Computed values

In the lab, BN (hexagonal layered, P63/mmc) shows a smallest direct gap of 6.36 eV (film, 300 K, photocurrent excitation spectroscopy).
Q: What does DFT-LDA give for h-boron nitride (-0.5% biaxial strain in the (0001) plane)?
A: The calculated Eg^dir is 3.504 eV.

Q: What does GW (G₀W₀@PBE) give for CsKCl2 (space group R-3m)?
A: The calculated Eg^dir is 7.670 eV.

Task: estimate the HSE06@PBE result for HfSn2SiO8 (space group Pmmm, No. 47).
Answer: calculated Eg^dir 3.548 eV

Task: estimate the GGA-PBE result for a 2D form of GeSn2S3Se3.
Answer: calculated Eg^dir 1.085 eV

Measurements on Ru2Si3 (P-4c2) find a band gap of 0.44 eV (tetragonal, high-temperature phase, above 1200 K, high-temperature resistivity).
Task: estimate the GGA-PBE result for tetragonal ruthenium sesquisilicide (space group P-4c2, No. 116).
Answer: calculated Eg^dir 0.368 eV

When Sn3N4 (Fd-3m) is measured, the band gap is 1.6 eV (powder, soft X-ray absorption and emission spectroscopy).
Task: estimate the r2SCAN meta-GGA result for tin nitride (space group I-43d, No. 220).
Answer: calculated Eg^dir 0.629 eV

Task: estimate the RPBE result for TaSbO5 (space group I4mm, No. 107) (at 1.5 GPa).
Answer: calculated Eg^dir 2.064 eV

Task: estimate the HSE06@PBE result for ordered Mg0.5Zn0.5ZrO3 (space group Cm, No. 8).
Answer: calculated Eg^dir 4.837 eV

Q: What does HSE06@PBE give for Ga2S2Te (space group I4_1md, No. 109) (+3.6% biaxial strain in the (001) plane)?
A: The calculated Eg^dir is 3.000 eV.

Task: estimate the HSE06 hybrid DFT result for a 2D form of tin diselenide.
Answer: calculated Eg^dir 1.843 eV

Task: estimate the WC result for Cs2PbGeBr6 (space group Fm-3m, No. 225) (on the lattice of Cs2PbGeCl6).
Answer: calculated Eg^dir 0.149 eV

Measurements on ZrO2 (tetragonal, P42/nmc) find a smallest direct gap of 5.87 eV (film, nanostructure, 5 nm layers in Al2O3 nanolaminate, Al2O3 absorption subtracted, optical transmission and reflection).
Task: estimate the GW (G₀W₀@PBE) result for tetragonal zirconia (-1.5% biaxial strain in the (100) plane).
Answer: calculated Eg^dir 5.565 eV

Q: What does HSE06 hybrid DFT give for ScGa2AlSe6 (space group R3, No. 146)?
A: The calculated Eg^dir is 1.650 eV.

Task: estimate the HSE06@PBE result for In2SeS (space group P-6m2) (-1.6% biaxial strain in the (0001) plane).
Answer: calculated Eg^dir 1.501 eV

Q: What does HSE06 hybrid DFT give for Sr2PbHfO6 (space group P4/mmm)?
A: The calculated Eg^dir is 2.675 eV.

Experiment gives unstrained WO3 (P21/c) a smallest direct gap of 3.5 eV (direct optical gap, photoelectrochemical).
Task: estimate the HSE06@PBE result for tungsten trioxide (space group P4/nmm, No. 129) (-0.75% biaxial strain in the (001) plane).
Answer: calculated Eg^dir 2.230 eV

Task: estimate the GGA-PBE result for YLuAl2O6 (space group I-42m, No. 121).
Answer: calculated Eg^dir 3.842 eV

Q: What does GFN1-xTB (tight binding) give for SnSi5Ge6 (space group Pm, No. 6)?
A: The calculated Eg^dir is 0.379 eV.

Q: What does HSE06@PBE give for ordered HfS1.2Se0.8 (space group P-3m1, No. 164) (P-3m1 order with 40% unlike pairs)?
A: The calculated Eg^dir is 2.288 eV.

Task: estimate the GFN1-xTB (tight binding) result for Y3Si6N11 (space group P4bm, No. 100) (-2.25% biaxial strain in the (110) plane).
Answer: calculated Eg^dir 0.535 eV

Q: What does GGA-PBE give for ScInAlN3 (space group P3m1)?
A: The calculated Eg^dir is 2.263 eV.

Q: What does GGA-PBEsol give for GaSc4N5 (space group R-3m)?
A: The calculated Eg^dir is 1.275 eV.

Experimentally, GaP (P63mc) has a band gap of 2.19 eV (nanostructure, film, 10 K, photoluminescence excitation).
Q: What does DFT-LDA give for wurtzite GaP (space group P63mc)?
A: The calculated Eg^dir is 1.114 eV.

Task: estimate the HSE06 hybrid DFT result for a sheet of WMoS2Se2 (-0.8% biaxial strain in its plane).
Answer: calculated Eg^dir 2.365 eV

Task: estimate the PBE0@PBE result for Ga4Al2PAs5 (space group Cm).
Answer: calculated Eg^dir 2.430 eV

As measured, SrTiO3 (Pm-3m) has a smallest direct gap of 3.75 eV (perovskite, ellipsometry).
Task: estimate the r²SCAN0 result for cubic strontium titanate.
Answer: calculated Eg^dir 4.715 eV

Q: What does DFT-LDA give for ordered W0.5Mo0.5O3 (space group Amm2, No. 38) (-1.5% uniaxial strain along [010])?
A: The calculated Eg^dir is 0.904 eV.

Experiment gives unstrained GaAs (ZnS type, F-43m) a band gap of 1.35 eV (298 K).
Q: What does GW (G₀W₀@PBE) give for zinc-blende gallium arsenide (space group F-43m, No. 216) (+6.75% shear strain between [110] and [001])?
A: The calculated Eg^dir is 0.304 eV.

Task: estimate the HSE06@PBE result for K3Au3Sb2 (space group R-3m, No. 166).
Answer: calculated Eg^dir 1.583 eV

Q: What does HSE06 hybrid DFT give for K2TaNbO6 (space group R3m) (-0.75% biaxial strain in the (0001) plane)?
A: The calculated Eg^dir is 3.544 eV.

Task: estimate the GGA-PBEsol result for LuScAl2O6 (space group I-42m).
Answer: calculated Eg^dir 3.037 eV

Task: estimate the r²SCANh result for ordered Sr0.5Ca0.5PbO3 (space group I-42m, No. 121).
Answer: calculated Eg^dir 1.131 eV